| Crystal | Space group | System | Method | Remark | Calculated smallest direct gap [eV] | expt. |
|---|---|---|---|---|---|---|
| N2 Sr1 Zn2 | P-3m1 | - | GW (G0W0@PBE) | - | 0.730 | band gap 1.6 eV (powder) |
| Sb4SeTe5 | - | sheet, +1% biaxial strain in its plane | PBE0@PBE | - | 1.773 | - |
| Ge1 Hf1 In2 O7 | Cm | (001) plane strained biaxially by +3% | HSE06@PBE | - | 3.943 | - |
| Ga2 N5 Sc2 Y1 | R-3m | in the YSc2In2N5 lattice | DFT-PBE | - | 1.496 | - |
| Mn2 S1 Se1 | R-3m | (0001) plane strained biaxially by +3% | DFT-PBEsol | - | 0.684 | - |
| zinc-blende SiGe | F-43m | (110) plane strained biaxially by +1.6% | DFT-PBEsol | - | 1.219 | - |
| Mo2 S3 Se5 W2 | Cm | (100) plane strained biaxially by +1% | optB88-vdW | - | 1.249 | - |
| Al3As2Sb | Imm2 | -1% uniaxial strain along [010] | HSE06@PBE | - | 1.685 | - |
| Mg1 O4 Zn3 | P3m1 | (11-20) plane strained biaxially by +2.4% | optB88-vdW | - | 1.231 | Mg0.25Zn0.75O (alloy, wurtzite, P63mc): band gap 3.8 eV (film, 300 K, optical absorption) |
| PbTa2O6 | Pnma | - | DFT-PBE | - | 2.560 | - |
| Ge2 S1 Te1 | Pm | (100) plane strained biaxially by +0.8% | DFT-PBE | - | 0.399 | - |
| Ag2 Ge1 S4 Zn1 | I-4 | (001) plane strained biaxially by -0.75% | GLLB-SC | - | 2.052 | unstrained Ag2 Ge1 S4 Zn1 (tetragonal, I-42m): band gap 2.5 eV |
| Hf2 Mg1 O5 | Cmcm | 2.5 GPa | HSE06@PBE | - | 6.605 | - |
| Cd1 P4 Zn1 | F222 | - | hybrid DFT (HSE06) | - | 2.396 | - |
| Mg2CdZn5O8 | Cm | +1% biaxial strain in the (001) plane | hybrid DFT (HSE06) | - | 2.471 | - |
| Mg1 O2 Zn1 | P3m1 | (10-10) plane strained biaxially by +1% | DFT-PBEsol | - | 1.583 | Mg1 O2 Zn1 (alloy, P63mc): band gap 4.5 eV (film) |
| Ga3 In1 Se3 Te1 | P3m1 | (0001) plane strained biaxially by +2% | hybrid DFT (HSE06) | doubtful: the step to a band edge, which was taken from another method's bands, may not hold here | 0.494 | - |
| Ge1 O8 Si1 Sn2 | Cmmm | 2 GPa | HSE06@PBE | - | 3.425 | - |
| MgZnSe2 | Cm | - | PBE0@PBE | - | 3.552 | - |
| Cr1 Li2 O4 | Cmcm | - | DFT-PBEsol | - | 2.473 | - |
| Ga1 In3 Se4 | P3m1 | biaxially strained by +1% in the (11-20) plane, cell otherwise fixed | PBE+D3(BJ) | - | 0.310 | - |
| Sr2TiSnO6 | Fm-3m | on the lattice of Ba2TiSnO6 | vdW-DF-C09 | - | 2.661 | - |
| In1 O3 Sc1 | R3c | - | hybrid DFT (HSE06) | - | 4.424 | - |
| Bi1 S6 Sb3 | - | sheet, uniaxial strain of +2% in the sheet plane, transverse to the shortest primitive vector | DFT-PBE | - | 1.581 | - |
| Ga4TeSeS2 | P3m1 | - | DFT (LDA) | - | 0.324 | - |
| F1 Na1 | Fm-3m | in the AgF lattice | SCAN | - | 6.108 | unstrained F1 Na1 (rock-salt, Fm-3m): band gap 12.0 eV (approximate) |
| AlB5N6 | P3m1 | +2% uniaxial strain along [1-100], other dimensions held | HSE06@PBE | - | 6.194 | - |
| B3 Ga1 N3 P1 | Pmm2 | - | HSE06@PBE | - | 2.625 | - |
| Cd8SSeTe6 | Pmm2 | +1% biaxial strain in the (100) plane, other dimensions held | HSE06@PBE | - | 1.058 | - |
| BaSrZr2O6 | Pmm2 | - | PBE0 | - | 5.867 | - |
| W4Se7Te | P3m1 | +1.5% biaxial strain in the (0001) plane | PBE0@PBE | - | 2.233 | - |
| orthorhombic perovskite BaTiO3 | - | (010) plane strained biaxially by +1% | GW (G0W0@PBE) | - | 4.075 | unstrained BaTiO3 (tetragonal, P4mm): smallest direct gap 3.13 eV (single crystal, 298 K, from k^2 extrapolation, optical absorption edge) |